tetragonal PtPdPb$_4$ [P4/mmm]
functional: PBEsol+DMFT
computed band-gap energy: 0.0 eV

Ti4CuAl5 [P4/mmm]
functional: EAM (force field)
Voigt–Reuss–Hill shear modulus: 25.76 GPa
E$_{VRH}$: 69.28 GPa
stiffness matrix element C11: 145.8 GPa
stiffness matrix element C12: 45.64 GPa
stiffness matrix element C13: 60.32 GPa
stiffness matrix element C33: 75.49 GPa

tetragonal Cu$_2$SrGeS$_4$ [I$\bar{4}$2m]
functional: SOGGA11
ΔE$_f$: -0.6 eV/atom

Cs2CuRhF6 [Fm-3m]
functional: PET-MAD-S 1.6 (machine-learned potential)
min. optical phonon freq. at Γ (imag. as negative): 84.16 cm^-1

monoclinic La$_4$TiAsTe$_2$ [P2/m]
functional: r2SCAN+rVV10
ΔE$_f$: -1.1 eV/atom

Rh2AgGe [Pm-3m]
functional: SCAN
mean density of states in a window of roughly ±0.4 eV centred on E$_F$: 0.516 states/eV per atom

triclinic C$_8$H$_9$NTe [P$\bar{1}$]
functional: GW (G0W0 from r2SCAN)
computed lowest direct bandgap: 3.699 eV

trigonal MnSeTe [P3m1]
functional: DFT-LDA
total magnetic moment per atom: 0.7 μB per atom

orthorhombic BeSe$_2$ [Pnnm]
functional: hybrid DFT (HSE06)
computed lowest direct bandgap: 1.320 eV

monoclinic Al$_2$Ti$_2$O$_7$ [C2/m]
functional: DFT (r2SCAN)
CBM effective mass: 1.67 mₑ

Fe5Co2 [C2/m], -1.5% uniaxial strain along [010]
functional: DFT (PBEsol)
mean atomic volume: 11 Å3/atom

Pb2STe [I-42d]
functional: DFT (r2SCAN)
ρ: 5.746 g cm⁻³
average distance from each atom to its closest neighbor: 2.930 Å
a: 6.908 Å
lattice parameter c: 13.91 Å
average of the 4 shortest interatomic distances from the Pb site: 3.005 Å

tetragonal SnO$_2$ [I4/m]
functional: DFT (r2SCAN)
a: 10.67 Å
lattice parameter c: 3.197 Å
ρ: 5.501 g cm⁻³
average distance from each atom to its closest neighbor: 2.057 Å
minimum first-shell distance around Sn: 2.046 Å
longest Sn–neighbour distance in the first coordination sphere: 2.111 Å
experimental value: SnO2 (cassiterite, P42/mnm): density 6.9 g/cm³ (average for mineral)

cubic SrTiIrGa [F$\bar{4}$3m]
functional: DFT (r2SCAN)
mean atomic volume: 18 Å3/atom

Ga4Al3Sb4As3 [R3m]
functional: PET-OMAD-S (machine-learned potential)
Voigt–Reuss–Hill shear modulus: 29.53 GPa
E$_{VRH}$: 75.04 GPa
stiffness matrix element C11: 98.00 GPa
stiffness matrix element C12: 33.87 GPa
stiffness matrix element C13: 29.55 GPa
stiffness matrix element C33: 108.8 GPa

orthorhombic Cd$_2$LuPt [Cmcm], in the Cd$_2$LaPt lattice
functional: hybrid DFT (HSE06)
mean density of states in a window of roughly ±0.2 eV centred on E$_F$: 0.387 states/eV per atom

trigonal Co$_2$Cu [P$\bar{3}$m1]
functional: DFT (r2SCAN)
remark: doubtful: it includes the strain energy of another functional's geometry
ΔE$_f$: 0.1 eV/atom

orthorhombic CaPb$_2$Hf$_3$O$_9$ [Cmmm]
functional: hybrid DFT (HSE06)
computed band-gap energy: 4.3 eV

tetragonal ZrMn$_2$Pd$_9$ [P4/mmm], ε_[100] = +2.4%, uniaxial
functional: PET-OMat-S (machine-learned potential)
strain-induced change in total energy: 2.705 meV atom⁻¹
uniaxial stress (tension positive): 2.446 GPa

orthorhombic WSi$_2$ [Pnma], -1.6% (001) biaxial strain
functional: DFT (r2SCAN)
mean atomic volume: 14 Å3/atom
experimental value: unstrained WSi2 (I4/mmm): volume 13.48 Å³/atom (diffraction)

monoclinic CuAg [P2$_1$/m]
functional: DFT (r2SCAN)
mean atomic volume: 14 Å3/atom

orthorhombic CdHgSeTe [Pmm2]
functional: Stillinger-Weber (force field)
mean atomic volume: 31 Å3/atom

Sr3SnTe4 [Pmm2], +1% uniaxial strain along [001]
functional: DFT (r2SCAN)
computed lowest direct bandgap: 1.129 eV

monoclinic Pt$_{16}$ZrBi [C2/m]
functional: GFN1-xTB (tight binding)
mean atomic volume: 18 Å3/atom